1. Cu3Hg2Ag in P-3m1, no. 164: PET-OMat-S (machine-learned potential) bulk modulus 98 GPa
2. ruthenium monoboride (RuB) in Immm, no. 71: DFT-PBEsol bulk modulus 314 GPa; vs measured: RuB (P-6m2): bulk modulus 261 GPa (powder)
3. Al2Ir2Ge in P-3m1, no. 164: DFT-HSE06 bulk modulus 201 GPa
4. Sn2NiFeNb2 in I-42d, no. 122: DFT-PBEsol bulk modulus 167 GPa
5. CuNi2Ru in P-6m2, no. 187: DFT-PBEsol bulk modulus 232 GPa
6. PdSrH4 in Immm, no. 71: vdW-DF2 bulk modulus 36 GPa
7. Al2ZnPtY in I4mm, no. 107: PET-MAD-S 1.6 (machine-learned potential) bulk modulus 97 GPa
8. SiGe3N4O2 in P1, no. 1: DFT-PBEsol bulk modulus 112 GPa
9. Y2Si2S7 in C2/m: DFT-PBEsol bulk modulus 51 GPa
10. MgCa2TeO6 in C2/m, no. 12: DFT-PBEsol bulk modulus 132 GPa
11. PdInSn in Ima2: PET-OMat-S (machine-learned potential) bulk modulus 73 GPa
12. calcium zirconate (CaZrO3) in R3c, no. 161: PBEsol0 bulk modulus 166 GPa; vs measured: CaZrO3 (Pnma): bulk modulus 154 GPa (high-pressure diffraction)
13. Co3FeMn2Si6 in C2/m, no. 12: PET-OMat-S (machine-learned potential) bulk modulus 224 GPa
14. In2CrN3 in C2/m: DFT-r2SCAN bulk modulus 203 GPa
15. Zr4Ta4SiGe3 in I4mm: DFT-PBEsol bulk modulus 165 GPa
16. silver indium telluride (AgInTe2) in I-42d, no. 122: DFT-PBEsol bulk modulus 44 GPa; vs measured: bulk modulus 34.01 GPa (powder)
17. CdIn2GeO6 in R-3: PET-MAD-S 1.6 (machine-learned potential) bulk modulus 153 GPa
18. In2AlGa2N5 in R3m, no. 160: PET-OMat-S (machine-learned potential) bulk modulus 145 GPa
19. GaAlSrTe4 in I222, no. 23: SevenNet-0 (machine-learned potential) bulk modulus 24 GPa
20. ScY2Li3S3Te3 in P31m, no. 157: DFT-PBEsol bulk modulus 42 GPa
21. HgCd3Mg2Se6 in P3m1, no. 156: PET-OMat-S (machine-learned potential) bulk modulus 44 GPa
22. WNbS4 in P2/m, no. 10: rVV10 bulk modulus 49 GPa
23. Cu4NaP3 in R-3m, no. 166: DFT-PBEsol bulk modulus 72 GPa
24. Ag3YMg2 in P4/mmm, no. 123: DFT-PBEsol bulk modulus 71 GPa